* AlInYN3 [P21]: optB86b-vdW (remark: doubtful: it includes the strain energy of another functional's geometry) formation energy per atom -1.09 eV/atom
* AlRuBi2O6 [P4/mmm]: revTPSS magnetization M 0.11 μ_B/atom
* Mg2GeSiN4 [Pc]: GGA-PBE reciprocal of the direction-averaged inverse hole effective mass 1.679 m_0
* HfZr2NbN4 [R3m], +1.5% uniaxial strain along [0001]: GGA-PBEsol mean density of states in a window of roughly ±0.2 eV centred on EF 0.369 states/eV per atom, strain energy per atom 2.466 meV per atom, stress along the uniaxial loading direction (positive for tension) 4.727 GPa
* Cd4S3Te [Amm2], +2% equibiaxial strain in (010): GGA-PBE a 4.405 angstrom, lattice parameter b 8.495 angstrom, c 12.44 angstrom, calculated density 4.805 g/cm3, mean NN distance 2.621 angstrom, shortest S–X distance (X in the first shell) 2.565 angstrom
* TiGe3O8 [C2/m], +1% equibiaxial strain in (010): GGA-PBE reciprocal of the direction-averaged inverse hole effective mass 1.487 m_0
* Pb2ZrTiO6 (PZT 50/50) [Pmm2]: GGA-PBEsol a 4.012 angstrom, lattice parameter b 7.941 angstrom, c 4.264 angstrom, calculated density 7.939 g/cm3, mean NN distance 2.036 angstrom
* MgSnO2, two-dimensional crystal, ε_biax = -1% in plane: r²SCAN calculated Eg (direct) 2.782 eV
* rock-salt barium sulfide: PET-OMAD-S (machine-learned potential) volume per atom 31.9 Å3/atom; vs lab value: volume 32.58 Å³/atom (diffraction)
* ZrHfN2Cl2, two-dimensional crystal: GGA-PBE calculated Eg (direct) 2.322 eV
* ZnHgSSe [P3m1]: Stillinger-Weber (force field) wavenumber of the lowest-lying optical phonon at the Brillouin zone centre (negative if imaginary) 68.91 1/cm
* OsGe [P213], -0.8% biaxial strain in the (111) plane: GGA-PBE strain energy per atom 2.379 meV per atom, average in-plane stress (tensile positive) -3.186 GPa
* Ba2HfZrTe6 [P-3m1]: PET-MAD-S 1.6 (machine-learned potential) C11 55.71 GPa, C12 31.80 GPa, C13 16.97 GPa, C33 59.41 GPa, C44 -17.42 GPa
* SnTiS4 [Imma], +2% strain applied along the [100] axis: GGA-PBE a 7.120 angstrom, lattice parameter b 7.426 angstrom, c 10.30 angstrom, calculated density 3.594 g/cm3, mean NN distance 2.487 angstrom, shortest Ti–X distance (X in the first shell) 2.456 angstrom
* NiCoHfSi2 [I-4m2], +1.5% strain applied along the [001] axis: MACE-MPA-0 (machine-learned potential) strain energy per atom 1.620 meV per atom, stress along the uniaxial loading direction (positive for tension) 2.561 GPa
* WAsBr, two-dimensional crystal, ε_biax = +1% in plane: GGA-PBEsol (remark: doubtful) VBM depth below vacuum 5.94 eV
* cubic indium phosphide [F-43m]: HSE03 calculated Eg 1.32 eV; vs lab value: band gap 1.35 eV (sphalerite, at Γ)
* MoW [Cmmm]: GGA-PBE (remark: doubtful: it includes the strain energy of another functional's geometry) energy relative to the CsCl-type phase 6.04 meV per atom
* Al2BiLaO6 [R32], shear strain of +3.38% between the [1-100] and [0001] directions: GGA-PBE (remark: doubtful: the cells may differ in a second way, such as a distortion that only some of them made, so their differences needn't come from the stated change) electron effective mass m* 0.35 m_0
* SnInAg [P3m1]: SevenNet-l3i5 (machine-learned potential) volume per atom 24.5 Å3/atom
* AlInPAs [R3m]: revPBE+D3 formation energy per atom -0.38 eV/atom
* Ga3In2P5 [R3m]: GGA-PBEsol C13 40.03 GPa, C33 155.3 GPa, C44 36.28 GPa
* AgCoSi2 [Pmn21]: GGA-PBEsol formation energy per atom -0.06 eV/atom
* Al2GaB3N6 [Cm], +3% strain applied along the [100] axis: HSE06@PBE calculated Eg (direct) 5.302 eV
* Ge2Si [Fm-3m], in the Ni2Si lattice: GGA-PBE mean NN distance 2.303 angstrom, mean bond length between the Ge site and its 4 nearest neighbours 2.303 angstrom
* MoMn [Pm-3m]: GGA-PBEsol calculated density 9.719 g/cm3, mean NN distance 2.558 angstrom, a 2.954 angstrom, minimum pair distance r_min around Mo sites 2.558 angstrom
* SnSi3O8 [P2/m]: GGA-PBE calculated Eg (direct) 2.852 eV
* Ag2CO3 (silver carbonate) [P21/m], under biaxial strain of +4.5% in the (100) plane, other dimensions fixed: PET-OMAD-S+D3(BJ) (machine-learned potential) strain energy per atom 33.63 meV per atom, average in-plane stress (tensile positive) 8.455 GPa
* Mo3LiSe6 [P-3m1], in the LiTi3Se6 lattice: GGA-PBE mean density of states in a window of roughly ±0.2 eV centred on EF 0.709 states/eV per atom
* Ca2BaSb2 [P-3m1]: GLLB-SC electron effective mass m* 0.52 m_0
* LiCd7 [P-6m2]: MACE-MPA-0 (machine-learned potential) bulk modulus B0 34 GPa
* tetragonal perovskite Ti2LiLaO6: GGA-PBE (remark: without LO-TO splitting) highest-frequency Γ mode without LO–TO splitting 771 1/cm